Q: What does optPBE-vdW give for orthorhombic HfZrTa2Sn2 [Fmm2]?
A: The V/N is 21 Å³ per atom.

Q: What does vdW-DF2 give for the (100) orthorhombic Cu2AlTeSe2 surface [Cmc21] (t_film = 5.9 Å) (remark: doubtful: it includes the strain energy of another functional's geometry)?
A: The surface energy per unit area is 0.4 J/m².

Q: What does rVV10 give for the (010) orthorhombic ordered MgS0.2Se0.8 surface [Immm] (t_film = 5.4 Å)?
A: The computed electronic band gap is 2.2 eV.

Q: What does PET-OMAD-S (machine-learned potential) give for the (110) cubic HfAuCuIn surface [F-43m] (t_film = 4.6 Å)?
A: The surface energy per unit area is 1.2 J/m².

Q: What does r2SCAN give for a neutral Ge-on-Si antisite (site 7 of 7) in GeSi13 [P1] (42-atom cell)?
A: The mean radial shift ⟨Δr⟩ of the defect's first neighbours (negative if inward) is 0.034 angstrom and the max. displacement of host atoms is 0.034 angstrom.

Q: What does PBEsol give for the (11-20) surface of TaW2MoN4 [P-6m2] (7.1 Å film)?
A: The density of states N(E) averaged over approximately E_F ± 0.2 eV is 0.597 states/eV per atom.

Q: What does PBEsol give for monoclinic Zn3HgS2Se2 [C2]?
A: The longitudinal sound velocity v_l (polycrystalline) is 4.202 km s⁻¹, the speed of sound (shear waves, polycrystal) is 2.132 km s⁻¹ and the θ_D from elastic constants is 253.1 K.

Task: estimate the MACE-MPA-0 (machine-learned potential) result for the (110) tetragonal CaScSe2 surface [P4/mmm] (t_film = 5.6 Å).
Answer: surface energy per unit area 0.3 J/m²

Q: What does HSE06 give for a (0001) film of TaNb2Co9 (approximately 12 Å thick, indexed in the ordered unit cell, with Al on the outermost Co sites) (remark: doubtful)?
A: The WF is 4.3 eV.

Task: estimate the SevenNet-0 (machine-learned potential) result for Cu3Au-type HfIr3.
Answer: V/N 16 Å³ per atom
In the lab, it shows a volume of 15.13 Å³/atom (diffraction).

Q: What does HSE06 give for monoclinic Sn3Ge8Si3 [Cm]?
A: The density of states N(E) averaged over approximately E_F ± 0.4 eV is 0.027 states/eV per atom.

Task: estimate the r2SCAN+D4 result for a neutral arsenic vacancy defect (next to 1 Ga and 3 In) in trigonal InGa3N2As2 [P3m1] (32-atom supercell) (remark: doubtful).
Answer: net spin magnetization integrated over the cell 0.111 Bohr magnetons and maximum site-projected spin moment 0.016 Bohr magnetons